Simulation summary

## pyrochlore O7Sn2Ta2
r2SCAN results
formation energy per atom: -2.36 eV/atom

## MoPt2-type Pt2V in Immm, no. 71
r2SCAN, corrected for spin-orbit coupling results
formation energy per atom: -0.60 eV/atom
experiment: formation enthalpy = -111.6 kJ/mol (direct synthesis calorimetry at 1473 K)

## B33 PdZr
optB88-vdW results
formation energy per atom: -0.69 eV/atom
experiment: PdZr (Cm): formation enthalpy = -122.6 kJ/mol (high-temperature mixing calorimetry at 1400 K)

## europium magnesium antimonide EuMg2Sb2 in P-3m1, no. 164
r2SCAN, corrected for spin-orbit coupling results
formation energy per atom: -0.92 eV/atom

## pyrochlore KO6Os2
PBE+D3 results
formation energy per atom: -1.21 eV/atom

## cesium dysprosium cadmium selenide CsDyCdSe3 in Cmcm, no. 63
PBE0 results
formation energy per atom: -1.57 eV/atom

## B11Ba4FO20 in Cmc21, no. 36
LDA results
formation energy per atom: -3.01 eV/atom

## Th2S3 in Pnma
LDA results
formation energy per atom: -2.09 eV/atom
experiment: formation enthalpy = -262 kcal/mol (298 K)

## AgAsSe2 in R-3m, no. 166
HSE06 results
formation energy per atom: -0.07 eV/atom
experiment: AgAsSe2 (phase not stated): formation enthalpy = -54.4 kJ/mol (298 K, EMF)

## orthorhombic osmium diboride
vdW-DF-cx results
formation energy per atom: -0.21 eV/atom

## intermetallic LuAg2 in I4/mmm, no. 139
revPBE+D3 results
formation energy per atom: -0.30 eV/atom

## CsCl-type caesium iodide
r2SCAN+D3 results
formation energy per atom: -1.80 eV/atom
experiment: formation enthalpy = -337 kJ/mol (298 K)

## LiYF4 in I41/a
BLYP results
formation energy per atom: -3.92 eV/atom

## barium tin sulfide Ba8Sn4S15 in Pca21, no. 29
B3LYP results
formation energy per atom: -1.68 eV/atom

## MAX-phase CGeTi2
r2SCAN results
formation energy per atom: -0.89 eV/atom

## PdGa in P213
r2SCAN results
formation energy per atom: -0.65 eV/atom
experiment: formation enthalpy = -143.2 kJ/mol (powder, direct synthesis calorimetry)

## potassium indium selenide KInSe2 in C2/c, no. 15
r2SCAN+D4 results
formation energy per atom: -1.10 eV/atom

## intermetallic Nb5Ga3 in I4/mcm, no. 140
OFR2 results
formation energy per atom: -0.38 eV/atom
experiment: formation enthalpy = -212 kJ/mol (powder, high-temperature direct synthesis calorimetry)

## Mn2O3 (manganic oxide) in Pbca, no. 61
r2SCAN0 results
formation energy per atom: -2.06 eV/atom
experiment: formation enthalpy = -958 kJ/mol (orthorhombic)

## rutile MgF2 in P42/mnm
HSE06 results
formation energy per atom: -3.69 eV/atom
experiment: formation enthalpy = -263.8 kcal/mol (298 K)

## AlCTa2 MAX phase in P63/mmc, no. 194
vdW-DF-cx results
formation energy per atom: -0.58 eV/atom

## NaO6ScSe2 in Pnma, no. 62
vdW-DF2 results
formation energy per atom: -1.88 eV/atom

## AgIO3 (silver(I) iodate) in Pca21, no. 29
RPBE results
formation energy per atom: -0.15 eV/atom
experiment: formation enthalpy = -171.1 kJ/mol (298 K)

## magnesite (MgCO3) in R-3c
vdW-DF3-opt2 results
formation energy per atom: -2.21 eV/atom
experiment: formation enthalpy = -266 kcal/mol (298 K)

## half-Heusler CoSbZr
r2SCAN results
formation energy per atom: -0.76 eV/atom

## B2 rhodium aluminide
r2SCAN results
formation energy per atom: -1.17 eV/atom
experiment: formation enthalpy = -212.7 kJ/mol (powder, direct synthesis calorimetry)

## rhombohedral CsGeBr3 in R3m
rVV10 results
formation energy per atom: -1.17 eV/atom

## Cs2HgSe2 in Pbam
MS2 results
formation energy per atom: -0.95 eV/atom

## intermetallic Li3Al2 in R-3m, no. 166
HSEsol results
formation energy per atom: -0.21 eV/atom

## tetragonal germanium(IV) oxide
r2SCAN results
formation energy per atom: -1.81 eV/atom
experiment: formation enthalpy = -580.1 kJ/mol (298.15 K)

## AlB2-type niobium diboride
BEEF-vdW, with its ensemble's spread results
formation energy per atom: -0.73 eV/atom
experiment: formation enthalpy = -60 kcal/mol (298 K)

## rock-salt LiCl in Fm-3m
r2SCAN results
formation energy per atom: -2.07 eV/atom
experiment: formation enthalpy = -408.7 kJ/mol (298.15 K)